GGA-PBE predicts that body-centered cubic Al has a mean atomic volume of 17 A^3/atom. When Al (Fm-3m) is measured, the volume is 16.41 Å³/atom (diffraction).

vdW-DF-C09 predicts that CoGe4NiPt2 (space group Pm) (-0.8% [100] uniaxial strain) has a mean atomic volume of 15 A^3/atom.

GGA-PBEsol predicts that CHf5N4 (space group R-3m) (ε_biax = -1.6% in the (0001) plane) has a mean atomic volume of 11 A^3/atom.

GGA-PBE predicts that CCo2Zn (space group Fm-3m) has a mean atomic volume of 10 A^3/atom.

rVV10 gives GaN (space group P63/mmc) (at 1.5 GPa) a mean atomic volume of 15 A^3/atom. Experimentally, GaN (P63mc) at ambient pressure has a volume of 11.52 Å³/atom (diffraction).

GGA-PBE gives CdIn2Mg2O8Si (space group Cm) (ε_biax = -0.8% in the (001) plane) a mean atomic volume of 12 A^3/atom.

PET-MAD-S 1.6 (machine-learned potential) predicts that AuGaScY (space group P-43m) (under an applied pressure of 1.5 GPa) has a mean atomic volume of 21 A^3/atom.

r²SCAN gives Ga4PSb3 (space group P-43m) a mean atomic volume of 27 A^3/atom.

PET-OMat-S (machine-learned potential) predicts that hcp Ag has a mean atomic volume of 18 A^3/atom. As measured, Ag (P63/mmc) has a volume of 17.81 Å³/atom (diffraction).

GGA-PBEsol gives Mo3N4Nb (space group P-3m1) a mean atomic volume of 10 A^3/atom.

rev-vdW-DF2 predicts that V2WMoS8 (space group P-6m2) (-0.75% biaxial strain in the (0001) plane) has a mean atomic volume of 17 A^3/atom.

GFN1-xTB (tight binding) gives Al2As2GaP (space group P3m1) (under an applied pressure of 2 GPa) a mean atomic volume of 22 A^3/atom.

PET-MAD-S 1.6 (machine-learned potential) predicts that AsCd3Sb (space group Cmme) (under an applied pressure of 4.5 GPa) has a mean atomic volume of 25 A^3/atom.

MACE-MPA-0 (machine-learned potential) predicts that Fe6Ge6Ti (space group P6/mmm) has a mean atomic volume of 13 A^3/atom. In the lab, it shows a volume of 13.37 Å³/atom (diffraction).

PET-OMAD-S (machine-learned potential) predicts that TaNb3As2Bi2 (space group Cm) has a mean atomic volume of 20 A^3/atom.

r²SCAN predicts that Zr2CN (space group P-3m1) has a mean atomic volume of 13 A^3/atom.

PET-OMat-S (machine-learned potential) gives Hf2ZrMoO8 (space group P2) a mean atomic volume of 14 A^3/atom.

PET-OMAD-S (machine-learned potential) predicts that Ge5Si3 (space group Cm) has a mean atomic volume of 22 A^3/atom.

r²SCAN gives Mg2SSe (space group F-43m) a mean atomic volume of 24 A^3/atom.

GGA-PBEsol gives L12 Rh3Ta a mean atomic volume of 14 A^3/atom. In experiments on it, the volume is 14.38 Å³/atom (diffraction).

revPBE gives IrNiRuSi6 (space group Imm2) a mean atomic volume of 15 A^3/atom.

r2SCAN+rVV10 predicts that HfMg4N4 (space group P-43m) has a mean atomic volume of 13 A^3/atom.

r²SCAN predicts that cotunnite (PbCl2) (space group Pnma) (+1.5% biaxial strain in the (010) plane) has a mean atomic volume of 27 A^3/atom. Experimentally, unstrained PbCl2 (Pnma) has a volume of 25.91 Å³/atom (diffraction).

SevenNet-0 (machine-learned potential) gives BeMgO2 (space group P3m1) (+0.5% [1-100] uniaxial strain) a mean atomic volume of 10 A^3/atom.

rev-vdW-DF2 predicts that Ga4Hg4SSe7 (space group P3m1) (under an applied pressure of 2 GPa) has a mean atomic volume of 24 A^3/atom.

GGA-PBE predicts that Bi4Nb3Ta (space group Pmm2) (+2% [001] uniaxial strain) has a mean atomic volume of 23 A^3/atom.

revTPSS gives LuOs2Si2 (space group I4/mmm) a mean atomic volume of 16 A^3/atom.

GGA-PBEsol gives O8Si3Sn (space group R3m) a mean atomic volume of 20 A^3/atom.

GGA-PBEsol predicts that NaPdPSe4 (space group I4/mcm) (-0.5% biaxial strain in the (100) plane) has a mean atomic volume of 26 A^3/atom.

RPBE gives InNi2Sb (space group Immm) (under an applied pressure of 8 GPa) a mean atomic volume of 16 A^3/atom.

PET-MAD-S 1.6+D3(BJ) (machine-learned potential) predicts that trigonal Te (space group P3221) (-0.8% biaxial strain in the (0001) plane) has a mean atomic volume of 35 A^3/atom. In the lab, unstrained Te (P3221) shows a volume of 33.77 Å³/atom (diffraction).

PBE+U gives Sb2Ni2Al2O9 (space group Pbam) a mean atomic volume of 13 A^3/atom.